DFT results

At the DFT-PBE level, 6H-SiC (initial structure: P63mc, variant 2) shows a relative energy E_rel (reference: P3m1 structure) of -0.14 meV atom⁻¹.
According to PET-OMat-S (machine-learned potential), ordered Sn0.3Ge0.4Si0.3 (R3m, #160) has a second-order elastic constant C44 of 31.94 GPa, a Poisson's ratio (Voigt–Reuss–Hill average) of 0.232, a Vickers hardness (empirical model) of 5.289 GPa, a polycrystalline longitudinal elastic wave velocity vl of 4.670 km s⁻¹, a transverse sound velocity vt of the polycrystalline aggregate of 2.759 km s⁻¹ and a Debye temperature (elastic) of 305.7 K.
According to DFT-PBEsol, Co3Zr3Ge2Si (P-6, #174) has a formation energy of -0.78 eV atom⁻¹.
According to rSCAN, Ga4PAs2Sb (Cm) has a hole effective mass (harmonic mean over directions) of 0.120 m_0.
At the hybrid DFT (HSE06) level, a sheet of CdF2 shows an EA of 4.42 eV.
According to PET-OMAD-S (machine-learned potential), zinc-blende GaP (F-43m) has a formation energy of -0.40 eV atom⁻¹. Experiment gives it a formation enthalpy of -101 kJ/mol.
At the DFT-PBEsol level, Sn8Pd3Au5 (P-3m1, #164) (under biaxial strain of +1.5% in the (0001) plane) shows a V/N of 21.6 Å³/atom.
According to DFT-PBE, NiPd (P-3m1, #164) has a DOS within ~0.2 eV of EF of 1.929 states/eV per atom, an avg. Fermi velocity vF of 2.058 10⁵ m/s, a spin polarization around the Fermi energy of -74.33 % and a maximum local spin moment of 0.830 Bohr magnetons.
According to MACE-MPA-0 (machine-learned potential), YSbO4 (I41/amd, #141) has a formation energy of -2.40 eV atom⁻¹.
At the DFT-PBEsol level, rock-salt PbTe (Fm-3m) shows a V/N of 33.4 Å³/atom. Measurements on PbTe (Fm-3m) find a volume of 33.60 Å³/atom (diffraction).
At the DFT-PBEsol level, ZrMoN2 (P-3m1) (P-3m1 order with 25% unlike pairs) shows a DOS within ~0.4 eV of EF of 0.356 states/eV per atom.
At the DFT-PBE level, TiLaSi2 (Pmn21, #31) (under biaxial strain of -0.5% in the (001) plane) shows a DOS within ~0.2 eV of EF of 0.694 states/eV per atom, an elastic strain energy of 0.761 meV atom⁻¹ and an average in-plane stress (tensile positive) of -1.126 GPa.
According to DFT-PBEsol, Al4Pt2W3 (C222, #21) has a DOS within ~0.2 eV of EF of 0.712 states/eV per atom.
According to DFT-PBE, Al6PAs5 (Pm, #6) (under biaxial strain of -4.5% in the (001) plane) has an effective mass of electrons of 0.30 m_0.
According to DFT-PBEsol, MoNbCN (P4/mmm) has a formation energy of -0.49 eV atom⁻¹.
According to GLLB-SC, Cd6ZnS7 (Cm) has a hole effective mass (harmonic mean over directions) of 0.394 m_0.
According to DFT-PBE, Ga2B2N3Sb (Amm2, #38) (remark: doubtful) has a DOS within ~0.2 eV of EF of 0.078 states/eV per atom.
According to PET-OMAD-S (machine-learned potential), NbMo3N4 (Cmmm, #65) (remark: without LO-TO splitting) has a highest Γ-point phonon frequency of 574 cm-1.
At the optB88-vdW level, GaInScN3 (Imm2, #44) (under biaxial strain of +2.4% in the (001) plane) shows an elastic strain energy of 6.861 meV atom⁻¹ and an average in-plane stress (tensile positive) of 3.114 GPa.
At the r2SCAN+rVV10 level, Ge2Ga2O5 (P-3m1, #164) shows a V/N of 11.5 Å³/atom.
According to PET-OMat-S (machine-learned potential), Mg4CBr4 (I4/mmm, #139) has a lowest zone-center optical phonon frequency (negative if imaginary) of 80.09 cm-1.
At the GFN1-xTB (tight binding) level, ordered W0.5Mo0.5S2 (P-6m2, #187) (under biaxial strain of +3% in the (0001) plane) (remark: doubtful: it relaxed to a cell whose proportions differ from the given one's by over 8%) shows an effective mass of electrons of 0.78 m_0.
According to LAK, Ir3La (R-3m, #166) has a DOS within ~0.4 eV of EF of 0.789 states/eV per atom.
According to DFT-PBE, MgCdTe2 (I-42d) has a static dielectric constant ε0 of 9.8.